DFT results

Task: estimate the DFT (PBEsol) result for Cs<sub>2</sub>LiIrCl<sub>6</sub> (P-3m1).
Answer: static relative permittivity 7.3

Task: estimate the DFT (r2SCAN) result for SrSiAsP (I2<sub>1</sub>2<sub>1</sub>2<sub>1</sub>).
Answer: static relative permittivity 16.6

Task: estimate the DFT (r2SCAN) result for scandium(III) sulfide (Sc<sub>2</sub>S<sub>3</sub>) (C2/m).
Answer: static relative permittivity 18.5

Task: estimate the DFT (r2SCAN) result for Cs<sub>2</sub>RbTlPd<sub>2</sub>S<sub>4</sub> (Cm).
Answer: static relative permittivity 12.8

Task: estimate the r2SCAN+D3(BJ) result for NaHTe (P2<sub>1</sub>/m).
Answer: static relative permittivity 8.5

Task: estimate the DFT (PBEsol) result for beryllium telluride (BeTe) (P4<sub>2</sub>/mnm).
Answer: static relative permittivity 8.2

Q: What does DFT (PBEsol) give for In2Ga4AlP7 (Imm2) (+1% uniaxial strain along [100]) (remark: doubtful)?
A: The static relative permittivity is 12.9.

Q: What does DFT-LDA give for Sr<sub>2</sub>OsH<sub>6</sub> (Fm-3m)?
A: The static relative permittivity is 10.2.

Task: estimate the DFT (PBEsol) result for ordered GeSe<sub>0.75</sub>S<sub>0.25</sub> (Cm) (remark: doubtful).
Answer: static relative permittivity 17.4

Task: estimate the DFT (r2SCAN) result for NaAgF<sub>6</sub> (R-3).
Answer: static relative permittivity 4.1

Q: What does r2SCAN+D3(BJ) give for anatase titanium dioxide (I4<sub>1</sub>/amd) (under uniaxial strain of +1.5% in the [100] direction)?
A: The static relative permittivity is 51.7.
In experiments on unstrained TiO2 (anatase, I41/amd), the static permittivity is 31 (298 K, at 1 MHz).

Task: estimate the DFT (PBEsol) result for Ca<sub>4</sub>Po<sub>3</sub>Te (Pm-3m) (+3.6% biaxial strain in (001), no Poisson relaxation).
Answer: static relative permittivity 16.1

Q: What does DFT (r2SCAN) give for barium hexafluoronickelate(IV) (BaNiF<sub>6</sub>) (R-3m) (under uniaxial strain of +2% in the [1-100] direction)?
A: The static relative permittivity is 8.1.

Q: What does DFT (r2SCAN) give for ordered MgS<sub>0.5</sub>Te<sub>0.5</sub> (R3m) ([1-100], [0001] shear strain component = +3%)?
A: The static relative permittivity is 7.2.

Task: estimate the DFT (r2SCAN) result for BaScGeF (P4/nmm) (-1% isotropic strain within the (110) plane) (remark: doubtful).
Answer: static relative permittivity 17.8

Q: What does r2SCAN+D4 give for Mg2Sb2S4BrCl (Cm)?
A: The static relative permittivity is 19.8.

Q: What does DFT (r2SCAN) give for ordered Na<sub>0.5</sub>Li<sub>0.5</sub>Cl<sub>0.5</sub>I<sub>0.5</sub> (Cc)?
A: The static relative permittivity is 4.8.

Q: What does DFT (PBEsol) give for Rb<sub>2</sub>NaRhI<sub>4</sub>Br<sub>2</sub> (C2/m) (4 GPa) (remark: doubtful)?
A: The static relative permittivity is 10.2.

Task: estimate the DFT (r2SCAN) result for Ba<sub>2</sub>Ag<sub>5</sub>LaSe<sub>5</sub>S (Cm) (+1% isotropic strain within the (010) plane).
Answer: static relative permittivity 14.7

Task: estimate the DFT (PBEsol) result for Rb2BiSbO4 (C2).
Answer: static relative permittivity 11.2

Q: What does DFT (PBEsol) give for Cs<sub>2</sub>AgBr (R3m)?
A: The static relative permittivity is 6.6.

Q: What does DFT (PBEsol) give for Mg2ZnCdPt2O8 (Imm2) (remark: doubtful)?
A: The static relative permittivity is 10.3.

Task: estimate the r2SCAN+D3(BJ) result for pyrite-type SiN<sub>2</sub> (under uniaxial strain of +1% in the [111] direction).
Answer: static relative permittivity 10.6

Task: estimate the DFT (r2SCAN) result for CsLiZnTe<sub>2</sub> (I-4m2).
Answer: static relative permittivity 10.1

Q: What does DFT (r2SCAN) give for KLuSe<sub>2</sub> (P-3m1)?
A: The static relative permittivity is 11.4.

Task: estimate the DFT (r2SCAN) result for La<sub>4</sub>C<sub>4</sub>SO<sub>3</sub> (Cm).
Answer: static relative permittivity 17.2

Task: estimate the DFT (r2SCAN) result for vacancy-ordered double perovskite Cs2ZrBr6 (Fm-3m).
Answer: static relative permittivity 6.6

Q: What does DFT (PBEsol) give for Ba<sub>2</sub>LaNbO<sub>6</sub> (C2/m)?
A: The static relative permittivity is 49.5.
Experiment gives it a static permittivity of 45 (Hakki-Coleman resonator).

Q: What does DFT (r2SCAN) give for wolframite-type magnesium tungstate (-0.8% isotropic strain within the (001) plane)?
A: The static relative permittivity is 13.3.
Experiment gives unstrained MgWO4 (P2/c) a static permittivity of 18 (298 K, eps11 component, 5-500 kHz).

Task: estimate the DFT (PBEsol) result for idealized high-cristobalite gallium phosphate.
Answer: static relative permittivity 4.2
Measurements on GaPO4 (alpha-quartz type, P3121) find a static permittivity of 6.6 (single crystal, along c, 298 K, unclamped, at 1 kHz).

Task: estimate the r2SCAN+D4 result for delafossite copper aluminum oxide (R-3m) (under uniaxial strain of +1.6% in the [11-20] direction, other dimensions fixed).
Answer: static relative permittivity 9.1
Experiment gives unstrained CuAlO2 (R-3m) a static permittivity of 5.5 (single crystal, along c, polarized infrared reflectance).

Q: What does DFT (PBEsol) give for KCa<sub>2</sub>InBr<sub>6</sub> (R3)?
A: The static relative permittivity is 9.3.